Simulation summary

formula & symmetry & case & functional & remark & theoretical smallest direct gap [eV] & measured \\
\hline
wurtzite BP & P63mc & -3% uniaxial strain along [11-20] & GW (G0W0 from PBE) & - & 3.168 & BP (F-43m): smallest direct gap 4.25 eV (film, photo- and electroreflectance) \\
KCaI3 & P4/mbm & on the lattice of KSrI3 & PBE & - & 3.508 & - \\
Hf2TiO6 & P-3m1 & - & PBEsol & - & 1.986 & - \\
GeSi2O6 & C222, orthorhombic & uniaxial strain ε = +3% along [010] & PBEsol & - & 4.431 & - \\
Pb2ZrTiO6 & Pmm2, orthorhombic & ε_biax = +1.2% in the (010) plane & PBE & - & 2.453 & - \\
WHfSi2O8 & Imm2 & +1% biaxial strain in the (001) plane & PBEsol & doubtful: the gap is so narrow that the bands may be crossed or inverted & 0.162 & - \\
SrBr2 & P42/mnm, tetragonal & - & HSE06 & - & 5.673 & - \\
In2Al5AsSb4P2 & Cm & - & HSE06+D3(BJ)-ATM & - & 1.302 & - \\